Within DFT-PBEsol, Sc3InAlN5 [Imm2] (remark: without LO-TO splitting) is found to have a highest phonon wavenumber at q = 0 (without LO–TO splitting) of 673 1/cm. Within MACE-MPA-0+D3(BJ) (machine-learned potential), Ca3MgO4 [Cmmm] (+0.8% uniaxial strain along [001]) is found to have an E(ε) − E(0) of 0.478 meV per atom and an axial stress under uniaxial loading (tensile positive) of 1.498 GPa. Ba$_2$NiCu [R3m, #160] was studied in optPBE-vdW, where its mean atomic volume equals 34.3 Å³/atom. LiPN2 [I-42d] was studied in DFT-PBEsol, where its mean atomic volume equals 9.3 Å³/atom. As measured, LiPN2 (I-42d) has a volume of 9.31 Å³/atom (diffraction). CdAl$_4$As$_4$Te [R3m, #160] was studied in DFT (LDA), where its conduction-band effective mass equals 0.09 m_0. Within DFT-PBEsol, MgS [P42/mnm] is found to have an elastic stiffness coefficient c$_{33}$ of 93.83 GPa, an elastic stiffness coefficient c$_{44}$ of 15.67 GPa and a polycrystalline Poisson's ratio ν (Hill average) of 0.427. InGa2AlSb4 [I-4] was studied in DFT (LDA), where its conduction-band effective mass equals 0.02 m_0. HP3-silicon disulfide (+2.25% [110]/[001] shear strain) was studied in DFT-PBEsol, where its static dielectric constant κ equals 7.9. Within optPBE-vdW, strontium digermanide [R$\bar{3}$m, #166] is found to have a mean atomic volume of 27.4 Å³/atom. As measured, SrGe2 (P-3m1) has a volume of 25.11 Å³/atom (diffraction). Within HSE06+D3(BJ), ordered In$_{0.5}$Ga$_{0.5}$S [R3m, #160] (under uniaxial strain of +0.5% in the [0001] direction) is found to have a mean atomic volume of 23.1 Å³/atom. Within DFT-PBEsol, TiRuPdGa [I-4m2] is found to have an E$_{form}$ of -0.66 eV atom⁻¹. CuAgZnSiSTe$_3$ [P1, #1] (biaxially strained by -1.6% in the (001) plane) was studied in DFT-r2SCAN (remark: without LO-TO splitting), where its highest phonon wavenumber at q = 0 (without LO–TO splitting) equals 432 1/cm.